First-principles data

Calculations on NaSbF$_{6}$ (space group Fm-3m) with MACE-MPA-0 (machine-learned potential) yield a volume of 20.1 Å³/atom. Experiment gives NaSbF6 (Fm-3m) a volume of 17.13 Å³/atom (diffraction).

With DFT-PBEsol, we obtain for lead strontium tin oxide (PbSrSn$_{2}$O$_{6}$) (space group P4/mmm) (remark: doubtful) a hole mass (harmonic mean over directions) of 1.323 m_e.

With DFT (r2SCAN), we obtain for lead zirconium tin sulfide (Pb$_{2}$ZrSnS$_{6}$) (space group Cm) a computed band gap of 1.49 eV.

Calculations on molybdenum iron boride (MoFe$_{2}$B$_{4}$) (space group Immm) (+2.25% (100) biaxial strain, out-of-plane dimension fixed) with DFT-PBE (remark: doubtful) yield an energy relative to the unstrained cell of 17.91 meV/atom.

Calculations on BaPbW2O8 (space group I-4) with DFT-PBE yield a hole mass (harmonic mean over directions) of 2.739 m_e.

Calculations on strontium calcium tin oxide (SrCaSn$_{2}$O$_{6}$) (space group P4/mmm) with DFT-PBE yield an elastic constant C33 of 285.3 GPa, an elastic constant C44 of 70.75 GPa, a Poisson's ratio (Hill average) of 0.260, a longitudinal speed of sound in a polycrystal of 6.770 km/s, a transverse speed of sound in a polycrystal of 3.858 km/s and an elastic Debye temperature of 534.5 K.

Calculations on hafnium platinum nickel silicide (HfPt$_{2}$NiSi$_{4}$) (space group Pm) with WC yield a density of states within about 0.2 eV of the Fermi level of 0.426 states/eV per atom.

With PET-OMat-S (machine-learned potential), we obtain for magnesium cadmium sulfide (MgCdS$_{2}$) (space group R3m) (ε$_{biax}$ = +2% in the (0001) plane) an energy relative to the unstrained cell of 5.916 meV/atom and a mean in-plane stress, positive in tension of 1.859 GPa.